AuPtSc₂ (Fm3̄m, #225) by r2SCAN -> formation energy -1.07 eV per atom
AgCa₃Na₂As₃ (Amm2, #38) by HSE06 -> formation energy -0.93 eV per atom
cesium dichloroiodate (CsICl₂) (Pnma, #62) by r2SCAN+rVV10 -> formation energy -1.38 eV per atom [measured: CsICl2 (R-3m): formation enthalpy -511 kJ/mol (powder, reaction calorimetry with aqueous silver nitrate)]
Os₄UTh (F4̄3m, #216) by r2SCAN -> formation energy -0.17 eV per atom
LiRa₂BO₃F₂ (P4̄2₁m, #113) by r2SCAN -> formation energy -3.16 eV per atom
La5Sn3 (I4/mcm) by r2SCAN -> formation energy -0.83 eV per atom
Mo₃Ti (Fm3̄m, #225) by r2SCAN -> formation energy -0.10 eV per atom
cuprous aluminum tetrabromide (CuAlBr₄) (P4̄2c, #112) by r2SCAN -> formation energy -0.99 eV per atom
Cu2ZnSiTe4 (I-4) by r2SCAN+rVV10 -> formation energy -0.21 eV per atom
Cd₂SbI (P4₁2₁2, #92) by r2SCAN+rVV10 -> formation energy -0.24 eV per atom
hexagonal disilver oxide (P3̄m1, #164) by r2SCAN -> formation energy -0.05 eV per atom [measured: Ag2O (phase not stated): formation enthalpy -31 kJ/mol (from decomposition to the elements)]
thallium indium sulfide (TlInS₂) (Fd3̄m, #227) by r2SCAN+rVV10 -> formation energy -0.64 eV per atom
Cd₂K (Imma, #74) by r2SCAN -> formation energy -0.09 eV per atom
Ta₃TeSe₅ (P3m1, #156) by r2SCAN+rVV10 -> formation energy -0.84 eV per atom
MoTc2Ge (Fm-3m) by r2SCAN -> formation energy -0.10 eV per atom
ZrLiCl₄ (P2/m, #10) by HSE06+D3 -> formation energy -2.02 eV per atom